DFT-PBEsol gives an atomically thin sheet of BiSbSe2Te (both in-plane lattice constants changed by +0.75%) a CBM depth below vacuum of 4.88 eV.

DFT (LDA) predicts that AuGaO3 (C2/c) has a computed Eg (direct) of 1.544 eV.

MACE-MPA-0 (machine-learned potential) gives HgHfNSb (P3m1) (remark: doubtful: it relaxed to a cell whose proportions differ from the given one's by over 8%) a cell volume per atom of 28.3 Å3/atom.

Measurements on CrTe (P63/mmc) find a volume of 21.31 Å³/atom (diffraction). DFT-PBE predicts that NiAs-type CrTe (P63/mmc) has a cell volume per atom of 23.2 Å3/atom.

Experimentally, Pt2HgSe3 (P-3m1) has a = 7.348, c = 5.295 Å (powder X-ray diffraction) and a density of 10.9 g/cm³ (jacutingaite, synthetic). DFT-PBE gives jacutingaite (Pt2HgSe3) a unit-cell parameter a of 7.500 Å, a lattice parameter c of 5.457 Å, a density of 10.34 g/cc and a ⟨dNN⟩ of 2.555 Å.

PBE+D3(BJ) gives HfMoS4 (P-6m2) (under biaxial strain of -1.5% in the (0001) plane) a unit-cell parameter a of 3.274 Å, a lattice parameter c of 12.08 Å, a density of 5.963 g/cc, a ⟨dNN⟩ of 2.461 Å, a shortest S–X distance (X in the first shell) of 2.427 Å and a maximum distance from S to its first-shell neighbors of 2.495 Å.

PET-OMat-S (machine-learned potential) predicts that Na2Mn3VO8 (R-3m) (at 4 GPa) has a cell volume per atom of 11.4 Å3/atom.

DFT-PBEsol predicts that InGa2ScN4 (P-42m) (-2% uniaxial strain along [100]) has an energy difference ΔE with respect to the unstrained lattice of 1.552 meV/atom and a uniaxial stress (tension positive) of -1.781 GPa.

PBE+D3(BJ) gives PtNbS2Se2 (P3m1) a density of 7.302 g/cc, a ⟨dNN⟩ of 2.481 Å, a unit-cell parameter a of 3.403 Å, a lattice parameter c of 11.57 Å and a mean Pt-site bond distance (CN = 6) of 2.488 Å.

rev-vdW-DF2 gives 2H-NbTe2 (P63/mmc) an electronic DOS in a window of about ±0.2 eV centered on the Fermi energy of 1.044 states/eV per atom.

MACE-MPA-0 (machine-learned potential) gives RuIrO4 (Cmmm) (under biaxial strain of -1.5% in the (100) plane) an energy difference ΔE with respect to the unstrained lattice of 8.235 meV/atom and an average in-plane stress (tensile positive) of -8.219 GPa.

DFT-r2SCAN predicts that delafossite CuInO2 (R-3m) (+2.25% biaxial strain in the (11-20) plane) has an energy difference ΔE with respect to the unstrained lattice of 11.91 meV/atom and an average in-plane stress (tensile positive) of 6.097 GPa.